r²SCAN predicts that HfTiGe4 in Amm2 has an a-axis length of 3.710 angstrom, a b-axis length of 3.722 angstrom, a cell parameter along the c axis of 14.71 angstrom, a mass density of 8.454 g/cc, an average nearest-neighbour interatomic distance of 2.635 angstrom and an avg. distance from Hf to its 10 NNs of 2.863 angstrom.
r²SCAN gives BaCuBi in P63/mmc an a-axis length of 4.720 angstrom, a cell parameter along the c axis of 9.604 angstrom, a mass density of 7.346 g/cc, an average nearest-neighbour interatomic distance of 3.027 angstrom and an avg. distance from Bi to its 3 NNs of 2.725 angstrom. In experiments on it, a = 4.726, c = 9.438 Å (diffraction).
PBEsol gives Hf2FeIr in Fm-3m an a-axis length of 6.367 angstrom, a mass density of 15.57 g/cc, an average nearest-neighbour interatomic distance of 2.757 angstrom and an avg. distance from Fe to its 8 NNs of 2.757 angstrom.
r²SCAN gives RuB in P-6m2 an a-axis length of 2.859 angstrom, a cell parameter along the c axis of 2.847 angstrom, a mass density of 9.216 g/cc, an average nearest-neighbour interatomic distance of 2.180 angstrom and an avg. distance from B to its 6 NNs of 2.180 angstrom. In the lab, RuB (P-6m2) shows a = 2.851, c = 2.855 Å (experimental value quoted from the source's ref. 10).
r²SCAN gives Pd5Sn in Cmmm an a-axis length of 4.067 angstrom, a b-axis length of 11.43 angstrom, a cell parameter along the c axis of 4.051 angstrom, a mass density of 11.48 g/cc, an average nearest-neighbour interatomic distance of 2.779 angstrom and an avg. distance from Pd to its 12 NNs of 2.813 angstrom.
r²SCAN gives CaMgCu2 in P4/mmm an a-axis length of 3.351 angstrom, a cell parameter along the c axis of 6.639 angstrom, a mass density of 4.264 g/cc, an average nearest-neighbour interatomic distance of 2.768 angstrom and an avg. distance from Ca to its 14 NNs of 3.205 angstrom.
r²SCAN gives V2Rh in C2/m an a-axis length of 9.496 angstrom, a b-axis length of 2.983 angstrom, a cell parameter along the c axis of 5.974 angstrom, a mass density of 8.472 g/cc, an average nearest-neighbour interatomic distance of 2.517 angstrom and an angle β between the conventional lattice vectors a and c of 108.4 °.
r²SCAN gives Ni2SnSb in Amm2 an a-axis length of 3.925 angstrom, a b-axis length of 3.508 angstrom, a cell parameter along the c axis of 9.518 angstrom, a mass density of 9.068 g/cc, an average nearest-neighbour interatomic distance of 2.581 angstrom and an avg. distance from Sn to its 7 NNs of 2.701 angstrom.
r²SCAN gives BaPdRuGe2 in I-4m2 an a-axis length of 4.196 angstrom, a cell parameter along the c axis of 12.35 angstrom, a mass density of 7.486 g/cc, an average nearest-neighbour interatomic distance of 2.660 angstrom and an avg. distance from Ge to its 4 NNs of 2.456 angstrom.
r²SCAN predicts that Cs4Cd4P2BiSb in P4mm (m/n superlattice, m = 2, n = 2) (remark: doubtful: the k-mesh, or the interpolation on it, may be too coarse) has an a-axis length of 4.799 angstrom and a cell parameter along the c axis of 35.32 angstrom.
HSE06+D3 predicts that a sheet of Mg2Ga2S5 (two layers, turned 180°, S over S) has an a-axis length of 3.684 angstrom, an average nearest-neighbour interatomic distance of 2.337 angstrom, a distance between the outermost atomic planes of 27.92 angstrom and a center-to-center interlayer distance of 15.90 angstrom.
PBEsol predicts that PdSeS in P212121 has an a-axis length of 5.616 angstrom, a b-axis length of 5.715 angstrom, a cell parameter along the c axis of 7.415 angstrom, a mass density of 6.069 g/cc, an average nearest-neighbour interatomic distance of 2.278 angstrom and an avg. distance from Se to its 3 NNs of 2.376 angstrom.
PBEsol gives VPd2 in Immm an a-axis length of 2.703 angstrom, a b-axis length of 3.758 angstrom, a cell parameter along the c axis of 8.201 angstrom, a mass density of 10.52 g/cc, an average nearest-neighbour interatomic distance of 2.664 angstrom and an avg. distance from Pd to its 12 NNs of 2.701 angstrom. Measurements on VPd2 (Immm) find a = 2.75, b = 3.751, c = 8.25 Å (diffraction, on the paper's own axes).
r2SCAN+D3(BJ) gives an isolated sheet of NiTe an a-axis length of 3.769 angstrom, an average nearest-neighbour interatomic distance of 2.473 angstrom and a distance between the outermost atomic planes of 3.607 angstrom.
r²SCAN gives AuAg in R-3m an a-axis length of 2.897 angstrom, a cell parameter along the c axis of 14.36 angstrom, a mass density of 14.55 g/cc, an average nearest-neighbour interatomic distance of 2.897 angstrom and an avg. distance from Au to its 12 NNs of 2.908 angstrom.
r2SCAN+D3(BJ) predicts that an isolated sheet of ordered InSe0.5S0.5 (parallel bilayer, S-on-Se stacking) has an a-axis length of 3.936 angstrom, an average nearest-neighbour interatomic distance of 2.583 angstrom, a distance between the outermost atomic planes of 14.29 angstrom and a center-to-center interlayer distance of 9.050 angstrom.
r²SCAN gives Hf2HgN in P63/mmc an a-axis length of 3.273 angstrom, a cell parameter along the c axis of 14.28 angstrom, a mass density of 14.33 g/cc, an average nearest-neighbour interatomic distance of 2.437 angstrom and an avg. distance from Hg to its 12 NNs of 3.152 angstrom.
r²SCAN gives W2B3 in Cmcm an a-axis length of 3.217 angstrom, a b-axis length of 19.01 angstrom, a cell parameter along the c axis of 3.067 angstrom, a mass density of 14.17 g/cc, an average nearest-neighbour interatomic distance of 2.008 angstrom and an avg. distance from B to its 2 NNs of 1.808 angstrom.
HSE06 predicts that ZrGeO4 in I41/amd has an a-axis length of 6.701 angstrom, a cell parameter along the c axis of 6.258 angstrom, a mass density of 5.386 g/cc, an average nearest-neighbour interatomic distance of 1.803 angstrom and an avg. distance from Zr to its 8 NNs of 2.212 angstrom. Experiment gives it a = 6.694, c = 6.265 Å (powder, X-ray diffraction).
r²SCAN predicts that NbPtSi in Pnma has an a-axis length of 6.465 angstrom, a b-axis length of 3.818 angstrom, a cell parameter along the c axis of 7.385 angstrom, a mass density of 11.52 g/cc, an average nearest-neighbour interatomic distance of 2.486 angstrom and an avg. distance from Pt to its 4 NNs of 2.442 angstrom. Experiment gives NbPtSi (Pnma) a = 6.411, b = 3.817, c = 7.356 Å (powder XRD, on the paper's own axes).
r²SCAN predicts that Ru2Si in Pnma has an a-axis length of 5.263 angstrom, a b-axis length of 4.007 angstrom, a cell parameter along the c axis of 7.389 angstrom, a mass density of 9.812 g/cc, an average nearest-neighbour interatomic distance of 2.444 angstrom and an avg. distance from Si to its 10 NNs of 2.580 angstrom. In experiments on it, the density is 9.749 g/cm³ (X-ray).
r²SCAN predicts that Zr2Rh in I4/mmm has an a-axis length of 3.304 angstrom, a cell parameter along the c axis of 10.59 angstrom, a mass density of 8.199 g/cc, an average nearest-neighbour interatomic distance of 2.851 angstrom and an avg. distance from Rh to its 8 NNs of 2.851 angstrom.
r²SCAN gives B1 NbC an a-axis length of 4.482 angstrom, a mass density of 7.741 g/cc, an average nearest-neighbour interatomic distance of 2.241 angstrom and an avg. distance from Nb to its 6 NNs of 2.241 angstrom. Measurements on it find a = 4.469 Å (293 K) and a density of 7780 kg/m³ (298 K).
HSE06 predicts that LuAgTe2 in P-3m1 has an a-axis length of 4.308 angstrom, a cell parameter along the c axis of 7.022 angstrom, a mass density of 7.914 g/cc, an average nearest-neighbour interatomic distance of 3.044 angstrom and an avg. distance from Lu to its 6 NNs of 3.043 angstrom. Measurements on LuAgTe2 (trigonal, CuScS2 type, P3m1) find a density of 8.06 g/cm³ (X-ray).
r²SCAN gives Ti2Pb in Cmcm an a-axis length of 3.646 angstrom, a b-axis length of 13.91 angstrom, a cell parameter along the c axis of 4.519 angstrom, a mass density of 8.781 g/cc, an average nearest-neighbour interatomic distance of 2.894 angstrom and an avg. distance from Pb to its 10 NNs of 2.955 angstrom.
r²SCAN predicts that ThSi2-type YSi2 has an a-axis length of 3.977 angstrom, a cell parameter along the c axis of 14.55 angstrom, a mass density of 4.186 g/cc, an average nearest-neighbour interatomic distance of 2.582 angstrom and an avg. distance from Si to its 3 NNs of 2.362 angstrom. In experiments on it, a = 4.04, c = 13.42 Å (alpha-ThSi2 type) and the density is 4.39 g/cm³ (tetragonal, theoretical density).
r²SCAN predicts that La2Ir2Zn in Immm has an a-axis length of 4.303 angstrom, a b-axis length of 5.950 angstrom, a cell parameter along the c axis of 8.606 angstrom, a mass density of 10.97 g/cc, an average nearest-neighbour interatomic distance of 2.780 angstrom and an avg. distance from La to its 15 NNs of 3.373 angstrom.
PBEsol predicts that ReAuGa2 in Pmma has an a-axis length of 6.756 angstrom, a b-axis length of 2.765 angstrom, a cell parameter along the c axis of 6.772 angstrom, a mass density of 13.72 g/cc, an average nearest-neighbour interatomic distance of 2.587 angstrom and an avg. distance from Re to its 12 NNs of 2.733 angstrom.
r²SCAN predicts that TaIr2 in Cmmm has an a-axis length of 3.933 angstrom, a b-axis length of 12.05 angstrom, a cell parameter along the c axis of 3.870 angstrom, a mass density of 20.47 g/cc, an average nearest-neighbour interatomic distance of 2.726 angstrom and an avg. distance from Ir to its 12 NNs of 2.779 angstrom.
PBEsol gives Fe3Ir4Cu in P4/mmm (remark: not the ground state) an a-axis length of 3.756 angstrom, a cell parameter along the c axis of 7.114 angstrom, a mass density of 16.54 g/cc, an average nearest-neighbour interatomic distance of 2.568 angstrom and an avg. distance from Ir to its 12 NNs of 2.610 angstrom.
PBEsol gives Fe3Pd4Ni in I4/mmm an a-axis length of 3.772 angstrom, a cell parameter along the c axis of 14.68 angstrom, a mass density of 10.37 g/cc, an average nearest-neighbour interatomic distance of 2.626 angstrom and an avg. distance from Pd to its 12 NNs of 2.643 angstrom.
r²SCAN predicts that Au4AgIn in Cmmm has an a-axis length of 4.955 angstrom, a b-axis length of 8.903 angstrom, a cell parameter along the c axis of 4.958 angstrom, a mass density of 15.34 g/cc, an average nearest-neighbour interatomic distance of 2.884 angstrom and an avg. distance from Ag to its 10 NNs of 2.902 angstrom.